compound; symmetry; case; theory; remark; result; expt.
Al4 Ba1 O8 Sr1; No. 1; -; rigid-ion Morse (force field); -; B_0 66 GPa; -
Fr1 Sc1 Se2; No. 194; -; r²SCAN+D3(BJ); without LO-TO splitting; highest-frequency Γ mode without LO–TO splitting 289 cm-1; -
InAlGe2; P4/mmm; -; BEEF-vdW; -; mean atomic volume 21.9 A^3/atom; -
Cs2 F6 Rb1 Rh1; No. 148; -; SevenNet-0 (machine-learned potential); -; E_form -2.36 eV/atom; -
F6 Na2 Pd1; No. 164; -; DD-r²SCANH; -; computed E_gap 6.93 eV; -
zinc aluminate spinel; No. 227; -2.25% [111] uniaxial strain, lateral dimensions fixed; r²SCAN+D3(BJ); -; total (electronic + ionic) dielectric constant 8.1; unstrained ZnAl2O4 (Fd-3m): static permittivity 8.5 (microwave dielectric measurement)
Al2 N1 P1; No. 26; (010) biaxial strain, ε_∥ = -3%, ε_⊥ = 0; PET-OMat-S (machine-learned potential); -; "total energy per atom referenced to zero strain 25.04 meV per atom; mean biaxial stress (tension positive) -9.478 GPa"; -
Ga2 Mn1; No. 123; -; hybrid DFT (HSE06); "doubtful; without LO-TO splitting"; highest-frequency Γ mode without LO–TO splitting 265 cm-1; -
As2 Hf1 Mg1; No. 166; -; DFT (LDA); doubtful: it includes the strain energy of another functional's geometry; E_form -0.78 eV/atom; -
Al2 Ga1 N3; No. 186; -; SCAN+rVV10; -; mean atomic volume 10.7 A^3/atom; -
Al2 P1 Ti6; No. 189; -; MS-PBEl; -; E_form -0.57 eV/atom; -
As3 Cs1 Mg4; No. 123; -; hybrid DFT (HSE06); -; computed smallest valence-to-conduction band gap at the same k-point 1.954 eV; -
Cd2Fe3Si; R-3m; +1.6% biaxial strain in the (0001) plane; hybrid DFT (HSE06); doubtful; total energy per atom referenced to zero strain 5.435 meV per atom; -
B2 nickel monoaluminide; -; sheared by +6.75% between the [001] and [110] axes; PET-OMAD-S (machine-learned potential); without LO-TO splitting; highest-frequency Γ mode without LO–TO splitting 349 cm-1; -
Ca3Tl3SeS2Cl3; Cm; +2% uniaxial strain along [100]; rVV10; -; lowest optical-branch frequency at the BZ center (negative for an imaginary mode) 41.26 cm-1; -
Al6 Mo1 Nb1; No. 65; -; DFT-PBEsol; -; "electron-phonon coupling strength λ 0.746; average distance an electron travels between collisions at 300 K 2.854 nm"; -
Ag3 Br3 I1 Na1; No. 123; -; hybrid DFT (HSE06); -; mean atomic volume 26.6 A^3/atom; -
F4 La2 S2 Sr1; No. 139; -; DFT-PBEsol; -; E_form -3.42 eV/atom; -
Sn4P7N; R3; -; optB88-vdW; doubtful: it includes the strain energy of another functional's geometry; E_form 0.07 eV/atom; -
magnesium metaphosphate (MgP₂O₆); No. 162; -; DFT (r2SCAN); -; electron effective mass m* 0.46 m0; -
Al1 As2 Ga3 In1 Sb3; No. 8; under 6 GPa; DFT (r2SCAN); -; mean atomic volume 25.2 A^3/atom; -
In5 P3 Sb2; No. 160; -; HISS; -; electron effective mass m* 0.06 m0; -
TaNb2CN2; Cm; -; PET-OMat-S (machine-learned potential); -; lowest optical-branch frequency at the BZ center (negative for an imaginary mode) 175.4 cm-1; -
zinc indium selenide (ZnIn₂Se₄); No. 111; +1% (001) biaxial strain; HISS; -; lowest optical-branch frequency at the BZ center (negative for an imaginary mode) 60.62 cm-1; -